We ran GGA-PBEsol on Hg2STe [I-42d, tetragonal] (remark: without LO-TO splitting) and found that its highest zone-center phonon frequency is 252 cm⁻¹.

We ran r²SCAN on CsIrTe2 [R-3m] (+1.5% uniaxial strain along [0001]) (remark: without LO-TO splitting) and found that its highest zone-center phonon frequency is 172 cm⁻¹.

When Ba2ScBiO6 [R-3] is calculated with HSE (remark: doubtful; without LO-TO splitting), the highest zone-center phonon frequency is 733 cm⁻¹.

We ran HSE on Sr4SbBiO [I4mm, tetragonal] (cell parameters taken from Ba4SbBiO) (remark: without LO-TO splitting) and found that its highest zone-center phonon frequency is 302 cm⁻¹.

We ran HSE on Ca2RhAuN [P4/mmm] (remark: without LO-TO splitting) and found that its highest zone-center phonon frequency is 788 cm⁻¹.

When TiAgAl3 [P3m1, trigonal] is calculated with GGA-PBEsol (remark: without LO-TO splitting), the highest zone-center phonon frequency is 341 cm⁻¹.

We ran MACE-MPA-0 (machine-learned potential) on NbMo4Pt2Rh [P-4m2, tetragonal] (remark: without LO-TO splitting) and found that its highest zone-center phonon frequency is 187 cm⁻¹.

We ran r²SCAN+D3(BJ) on Cr2CP2 [R-3m, rhombohedral] (remark: without LO-TO splitting) and found that its highest zone-center phonon frequency is 692 cm⁻¹.

We ran r²SCAN on NbMo2 [Cmcm, orthorhombic] (under an applied pressure of 2 GPa) (remark: without LO-TO splitting) and found that its highest zone-center phonon frequency is 266 cm⁻¹.

We ran GGA-PBEsol on Ba4NiZn [P4/mmm, tetragonal] (remark: without LO-TO splitting) and found that its highest zone-center phonon frequency is 117 cm⁻¹.

When NbCu2 [Immm, orthorhombic] is calculated with SOGGA (remark: without LO-TO splitting), the highest zone-center phonon frequency is 238 cm⁻¹.

When fluorite-type PtAl2 [Fm-3m, cubic] is calculated with PET-MAD-S 1.6 (machine-learned potential) (remark: without LO-TO splitting), the highest zone-center phonon frequency is 285 cm⁻¹.

When BaAl2Se2Te2 [Cccm, orthorhombic] (uniaxially strained by +1% along [100]) is calculated with r²SCAN (remark: without LO-TO splitting), the highest zone-center phonon frequency is 398 cm⁻¹.

When L12 Ni3Co (biaxially strained by +0.8% in the (001) plane) is calculated with MEAM (force field) (remark: without LO-TO splitting), the highest zone-center phonon frequency is 316 cm⁻¹.

We ran r²SCAN on Cu2In [Cmcm, orthorhombic] (under an applied pressure of 4 GPa) (remark: without LO-TO splitting) and found that its highest zone-center phonon frequency is 225 cm⁻¹.

We ran HSE on AgCuZn4 [P4/mmm, tetragonal] (remark: without LO-TO splitting) and found that its highest zone-center phonon frequency is 202 cm⁻¹.

When CaMgAu2 [P4/mmm, tetragonal] (shear strain of +1.2% between the [100] and [001] directions) is calculated with PET-MAD-S 1.6 (machine-learned potential) (remark: without LO-TO splitting), the highest zone-center phonon frequency is 242 cm⁻¹.

We ran WC on CaRu2Sb2 [I4/mmm] (remark: without LO-TO splitting) and found that its highest zone-center phonon frequency is 254 cm⁻¹.

We ran GFN1-xTB (tight binding) on Si2SnGe [Cc, monoclinic] (uniaxially strained by +1% along [001]) (remark: without LO-TO splitting) and found that its highest zone-center phonon frequency is 470 cm⁻¹.

When TiAu2 [I4/mmm] is calculated with HISS (remark: without LO-TO splitting), the highest zone-center phonon frequency is 219 cm⁻¹.

We ran GGA-PBEsol on KAlSeTe [I212121] (+3.6% uniaxial strain along [010]) (remark: without LO-TO splitting) and found that its highest zone-center phonon frequency is 374 cm⁻¹.

When Y3Sb2Te [P-3m1, trigonal] is calculated with PET-OMat-S (machine-learned potential) (remark: without LO-TO splitting), the highest zone-center phonon frequency is 172 cm⁻¹.

When CaMg2Zn3 [P4/mmm, tetragonal] is calculated with GGA-PBEsol (remark: without LO-TO splitting), the highest zone-center phonon frequency is 244 cm⁻¹.

We ran PET-OMat-S (machine-learned potential) on Cd4SeTe3 [Pm] (remark: without LO-TO splitting) and found that its highest zone-center phonon frequency is 161 cm⁻¹.

We ran GGA-PBEsol on Rb2AuCuSe2 [C2/m] (+1% uniaxial strain along [100]) (remark: without LO-TO splitting) and found that its highest zone-center phonon frequency is 314 cm⁻¹.

We ran GFN1-xTB (tight binding) on SiGe [P3m1, trigonal] (under an applied pressure of 3 GPa) (remark: without LO-TO splitting) and found that its highest zone-center phonon frequency is 356 cm⁻¹. Measurements on Si0.5Ge0.5 (diamond-type random alloy, Fd-3m) find a highest zone-centre phonon of 490 cm⁻¹ (film, 300 K, Raman scattering).

We ran r²SCAN on SrSbBiO6 [P312, trigonal] (uniaxially strained by -3% along [11-20]) (remark: without LO-TO splitting) and found that its highest zone-center phonon frequency is 649 cm⁻¹.

We ran GGA-PBEsol on VN [P-62m] (remark: without LO-TO splitting) and found that its highest zone-center phonon frequency is 737 cm⁻¹.

We ran MACE-MPA-0 (machine-learned potential) on TiTaGaC [P-3m1, trigonal] (biaxially strained by +3% in the (0001) plane, cell otherwise fixed) (remark: without LO-TO splitting) and found that its highest zone-center phonon frequency is 540 cm⁻¹.

When Sr2SiO4 [I4/mmm] is calculated with r²SCAN (remark: without LO-TO splitting), the highest zone-center phonon frequency is 621 cm⁻¹.

We ran GGA-PBEsol on In4P3Sb [R3m] (remark: without LO-TO splitting) and found that its highest zone-center phonon frequency is 315 cm⁻¹.

We ran GGA-PBEsol on TaAu3 [P4/mmm, tetragonal] (remark: without LO-TO splitting) and found that its highest zone-center phonon frequency is 171 cm⁻¹.